Calculated properties

According to HSE06+SOC, free carriers (electrons) in AgTeSe3 in C2/m has a highest power factor over relaxation time (300 K) of 5.4 ×10¹⁰ W/(m K² s), a highest power factor over relaxation time (600 K) of 16 ×10¹⁰ W/(m K² s) and a highest power factor over relaxation time (900 K) of 24 ×10¹⁰ W/(m K² s).
According to r2SCAN+SOC, holes in BaSeO4 in Pnma (remark: The holes are so heavy that they may hop rather than move in bands, which the calculation assumes) has a highest power factor over relaxation time (300 K) of 10 ×10¹⁰ W/(m K² s), a highest power factor over relaxation time (600 K) of 13 ×10¹⁰ W/(m K² s) and a highest power factor over relaxation time (900 K) of 13 ×10¹⁰ W/(m K² s).
At the r2SCAN meta-GGA level, Ba3SrCa2W2O12 in P1 shows a highest phonon frequency of 827 cm-1, a mean phonon frequency of 300 cm-1, a Debye temperature of the mean phonon frequency of 575 K, a widest phonon gap of 94 cm-1, a zero point energy of 55.8 meV/atom and an isochoric specific heat at 298 K of 0.356 J/(g K).
According to r2SCAN meta-GGA, Cu4O3 in I41/amd (remark: without LO-TO splitting) has a top optical phonon of 668 cm-1. Measurements on Cu4O3 (I41/amd) find a highest zone-centre phonon of 651 cm⁻¹ (film, micro-Raman).